Formula & Space group & expt. & Theory & Calculated energy gap [eV] \\
\hline
tetragonal RhCo$_2$Al$_3$ & No. 123 & - & HSE06 & 0.00 \\
rhombohedral barium zirconium oxide (BaZrO$_3$) & No. 167 & BaZrO3 (cubic perovskite, Pm-3m): band gap 4.74 eV (UV-visible transmittance) & HSEsol & 4.66 \\